Q: What does DFT-PBEsol give for chlorargyrite (silver chloride)?
A: The V/N is 20.2 A^3/atom.
In experiments on it, the volume is 21.33 Å³/atom (diffraction).

Task: estimate the MACE-MPA-0 (machine-learned potential) result for ordered Ga0.5In0.5P [Pm, No. 6].
Answer: V/N 23.8 A^3/atom

Task: estimate the PET-OMat-S (machine-learned potential) result for Au1 W3 [Fm-3m, No. 225].
Answer: V/N 16.6 A^3/atom

Q: What does PET-OMat-S (machine-learned potential) give for Al2 Ga1 In1 N4 [I-4, No. 82]?
A: The V/N is 12.1 A^3/atom.

Q: What does DFT-PBE give for Heusler TiFe2Sn [Fm-3m]?
A: The V/N is 14.0 A^3/atom.
When TiFe2Sn (Fm-3m) is measured, the volume is 13.96 Å³/atom (diffraction).

Task: estimate the MACE-MPA-0 (machine-learned potential) result for La4 O4 S1 Te3 [Cm, No. 8].
Answer: V/N 22.5 A^3/atom

Q: What does DFT (LDA) give for zinc-blende aluminum arsenide [F-43m, No. 216]?
A: The V/N is 22.3 A^3/atom.
In the lab, AlAs (F-43m) shows a volume of 22.67 Å³/atom (diffraction).

Task: estimate the PET-MAD-S 1.6 (machine-learned potential) result for C2 Hf3 N6 Nb5 [Amm2, No. 38].
Answer: V/N 11.3 A^3/atom

Task: estimate the DFT-PBE result for Ag3 Bi1 In2 O6 [C2/m, No. 12].
Answer: V/N 16.4 A^3/atom

Task: estimate the PET-OMat-S (machine-learned potential) result for hcp gold.
Answer: V/N 18.0 A^3/atom
In the lab, it shows a volume of 17.77 Å³/atom (diffraction).

Q: What does PBE+D3 give for ordered Ga0.5Al0.5Te [P3m1, No. 156]?
A: The V/N is 31.3 A^3/atom.

Task: estimate the DFT-PBEsol result for Ta2O5 [Pmmn].
Answer: V/N 13.8 A^3/atom
As measured, Ta2O5 (Pmmm) has a volume of 12.73 Å³/atom (diffraction).

Task: estimate the DFT-PBEsol result for C6 Mo1 Ta5 [C2/m, No. 12].
Answer: V/N 10.8 A^3/atom

Task: estimate the PET-OMat-S (machine-learned potential) result for Bi1 Nb6 Sb1 [Pm-3, No. 200].
Answer: V/N 19.2 A^3/atom

Task: estimate the DFT-PBE result for Hg1 Se1 Te1 Zn1 [R3m, No. 160].
Answer: V/N 29.9 A^3/atom

Q: What does DFT-PBEsol give for vacancy-ordered double perovskite rubidium hexachlorostannate [Fm-3m, No. 225]?
A: The V/N is 28.3 A^3/atom.
Experiment gives Rb2SnCl6 (Fm-3m) a volume of 28.94 Å³/atom (diffraction).

Task: estimate the DFT-PBE result for Li1 N1 Pb1 [P4_2/mmc, No. 131].
Answer: V/N 17.3 A^3/atom

Task: estimate the PET-OMat-S (machine-learned potential) result for ScHfAg2 [P4/mmm].
Answer: V/N 20.1 A^3/atom

Task: estimate the DFT-PBEsol result for rock-salt LiCl [Fm-3m].
Answer: V/N 16.2 A^3/atom
As measured, it has a volume of 17.00 Å³/atom (diffraction).

Q: What does DFT-PBEsol give for As2 Ba2 Sn1 [Cmc2_1, No. 36]?
A: The V/N is 31.8 A^3/atom.

Task: estimate the DFT-PBE result for Ca2Pb3Sn2Sb [P-4m2].
Answer: V/N 29.2 A^3/atom

Q: What does DFT-r2SCAN give for N3 P1 W2 [Cm, No. 8]?
A: The V/N is 11.0 A^3/atom.

Q: What does DFT-PBEsol give for CoNiSi4 [R-3m]?
A: The V/N is 12.6 A^3/atom.

Q: What does DFT-PBE give for anticotunnite sodium sulphide?
A: The V/N is 21.7 A^3/atom.
As measured, Na2S (Fm-3m) has a volume of 23.39 Å³/atom (diffraction).